Computed values

crystal; symmetry; functional; cell volume per atom [Å³ per atom]; measured
NaCrVO6; C2; r²SCAN; 15.6; -
Ba3Ir2O9; R-3m; PBE; 14.3; -
Pb2OF2; P4_2/nmc, no. 137; r2SCAN+rVV10; 18.6; volume 19.02 Å³/atom (diffraction)
N4H4Cl4; P-1, no. 2; rev-vdW-DF2; 15.1; -
Au2SiS4; C2/m; r2SCAN+rVV10; 23.3; -
IrTiNi2O6; R3, no. 146; r²SCAN; 10.1; -
BeNi2Si; Fm-3m, no. 225; r²SCAN; 9.8; -
InCu3Lu2; P6_3/mmc, no. 194; r²SCAN; 17.8; -
Au8Y; I4/mmm, no. 139; r²SCAN; 18.6; -
manganese trichloride; C2/c, no. 15; r2SCAN+U; 22.3; -
LuNi4P2; P42/mnm; r²SCAN; 12.4; -
NaCr2F6; Pmn21; r²SCAN; 12.7; -
InYTe2; R3m, no. 160; r2SCAN+rVV10; 33.7; -
Bi2CaO6; P-31m, no. 162; PBE; 15.3; -
CrSO5H; C2/c, no. 15; r²SCAN; 10.3; -
cubic mercury(II) fluoride; -; PBE; 15.0; volume 14.17 Å³/atom (diffraction)
Tb2Mg3Ni2; Cmmm; PBE; 21.8; volume 22.04 Å³/atom (295 K, diffraction)
Ti4O5; I4/m, no. 87; r2SCAN+U; 10.6; -
KMnVF6; Imma; r2SCAN+U; 16.1; -
RbNiS2O8; P-3, no. 147; r2SCAN+U; 13.8; -
CoZn2Cs3F9; R-3m, no. 166; r2SCAN+U; 16.5; -
3R-molybdenum diselenide; -; r2SCAN+D4; 21.0; -
Rh11Sm2; P-3m1, no. 164; PBE; 16.7; -
Ba2BN2Br; R-3m, no. 166; r²SCAN; 25.5; -